Q: What does SevenNet-l3i5 (machine-learned potential) give for ScLaZnO4 in I4mm (remark: without LO-TO splitting)?
A: The top optical phonon is 664 cm-1.

Q: What does DFT (PBEsol) give for BaSe3 in P-421m (remark: without LO-TO splitting)?
A: The top optical phonon is 243 cm-1.

Task: estimate the r2SCAN meta-GGA result for ordered Sc0.5Al0.5N in P3m1 (remark: without LO-TO splitting).
Answer: top optical phonon 685 cm-1

Q: What does DFT (PBEsol) give for ordered Al0.75Ga0.25N in Pm-3m (at p = 16 GPa) (remark: without LO-TO splitting)?
A: The top optical phonon is 731 cm-1.

Q: What does DFT (PBE) give for ordered InGa0.5Al0.5O3 in P-6m2 (+2% (0001) biaxial strain) (remark: without LO-TO splitting)?
A: The top optical phonon is 707 cm-1.

Q: What does GFN1-xTB (tight binding) give for ordered GaP0.5As0.5 in P3m1 (+2.4% biaxial (0001) strain at constant perpendicular cell length) (remark: without LO-TO splitting)?
A: The top optical phonon is 287 cm-1.

In experiments on unstrained GaN (P63mc), the highest zone-centre phonon is 692 cm⁻¹ (300 K, inelastic x-ray scattering).
Task: estimate the GFN1-xTB (tight binding) result for wurtzite GaN in P63mc (+0.5% uniaxial strain along [11-20]) (remark: without LO-TO splitting).
Answer: top optical phonon 460 cm-1

Task: estimate the r2SCAN meta-GGA result for InBP2 in P3m1 (remark: without LO-TO splitting).
Answer: top optical phonon 712 cm-1

Q: What does DFT (PBE) give for NaCl-type HfC (uniaxial [001] strain of +1%) (remark: without LO-TO splitting)?
A: The top optical phonon is 432 cm-1.

Task: estimate the DFT (PBEsol) result for In2GaAlSb4 in Pmm2 (remark: without LO-TO splitting).
Answer: top optical phonon 299 cm-1

As measured, unstrained ZnO (P63mc) has a highest zone-centre phonon of 551.7 cm⁻¹ (single crystal, 10 K, inelastic neutron scattering).
Task: estimate the revPBE+D3(BJ) result for ZnO in P42/mnm (+3% biaxial strain in the (001) plane) (remark: without LO-TO splitting).
Answer: top optical phonon 559 cm-1

Q: What does PET-OMAD-S (machine-learned potential) give for In3Sc4N7 in R3m (remark: without LO-TO splitting)?
A: The top optical phonon is 631 cm-1.

Q: What does DFT (PBEsol) give for ordered Sn0.5Ge0.25Si0.25O2 in Cmmm (uniaxial [001] strain of -1.2%) (remark: without LO-TO splitting)?
A: The top optical phonon is 803 cm-1.

Task: estimate the vdW-DF2 result for TaSe2 in R-3m (cell parameters taken from TaS2) (remark: without LO-TO splitting).
Answer: top optical phonon 253 cm-1

Task: estimate the DFT (PBE) result for Zn2MgN2 in P-3m1 (remark: without LO-TO splitting).
Answer: top optical phonon 418 cm-1

Q: What does DFT-LDA give for TeSe in P3221 (+1.6% biaxial strain in the (0001) plane) (remark: without LO-TO splitting)?
A: The top optical phonon is 181 cm-1.

Task: estimate the PET-OMat-S (machine-learned potential) result for Pd2PtCoSi4 in Pm (remark: without LO-TO splitting).
Answer: top optical phonon 415 cm-1

Task: estimate the PET-OMat-S (machine-learned potential) result for IrCo2Ni in R-3m (remark: not the ground state; without LO-TO splitting).
Answer: top optical phonon 263 cm-1

Q: What does PET-OMAD-S+D3(BJ) (machine-learned potential) give for ordered CsPbCl1.5I1.5 in Pmmm (remark: without LO-TO splitting)?
A: The top optical phonon is 159 cm-1.

Task: estimate the r2SCAN meta-GGA result for AlGaMgSe4 in I-4 (remark: without LO-TO splitting).
Answer: top optical phonon 364 cm-1

Task: estimate the PET-OMat-S (machine-learned potential) result for MgP2W2O10 in P1 (remark: without LO-TO splitting).
Answer: top optical phonon 1082 cm-1

Q: What does r2SCAN meta-GGA give for Al2AsSb in P3m1 (remark: without LO-TO splitting)?
A: The top optical phonon is 359 cm-1.

Task: estimate the PET-MAD-S 1.6 (machine-learned potential) result for TiMo3N4 in P2/m (remark: without LO-TO splitting).
Answer: top optical phonon 540 cm-1

Q: What does PET-OMat-S (machine-learned potential) give for CdAu2Co4Li in Pmmm (remark: without LO-TO splitting)?
A: The top optical phonon is 430 cm-1.